compound	space group	method	mean plasma energy ħω_p [eV]	experiment
YTi2Ga4	I4/mmm	r²SCAN+rVV10, from the Fermi surface	2.72	-
δ-TaNi3	-	r²SCAN, from the Fermi surface	3.56	-
LuOsC	#123	r²SCAN+rVV10, from the Fermi surface	6.39	-
LuB12	#225	r²SCAN, from the Fermi surface	5.42	plasma energy = 4.9 eV (at 20 K, by infrared reflectivity and ellipsometry, on a single crystal)